PbGe4O9 (P321): theory against experiment

Volume
- calculated, DFT-r2SCAN: 12.83 Å³/atom
- measured: 12.78 Å³/atom (diffraction)